Calculated properties

NbW2Al in Fm-3m, no. 225 was studied in optB88-vdW, where its volume per atom equals 16.4 A^3/atom. Within MACE-MPA-0 (machine-learned potential), RuO2 in Fm-3m is found to have a volume per atom of 9.7 A^3/atom. In the lab, RuO2 (P42/mnm) shows a volume of 10.45 Å³/atom (diffraction). Cs4SeS4 in P-43m, no. 215 was studied in PET-MAD-S 1.6 (machine-learned potential), where its volume per atom equals 37.8 A^3/atom. WAg in R-3m, no. 166 was studied in EAM (force field), where its volume per atom equals 17.5 A^3/atom. GaB4P5 in Cm, no. 8 was studied in PET-OMat-S (machine-learned potential), where its volume per atom equals 13.2 A^3/atom. ordered Ge0.8Si0.2 in C2/m, no. 12 was studied in Tersoff (force field), where its volume per atom equals 22.1 A^3/atom. Ga3AlAs3Sb in P3m1, no. 156 (biaxially strained by +1.2% in the (10-10) plane) was studied in DFT-PBEsol, where its volume per atom equals 24.7 A^3/atom. Within DFT-PBE, Cd8S4Se3Te in Pm, no. 6 (+2% axial strain in the [001] direction) is found to have a volume per atom of 28.8 A^3/atom.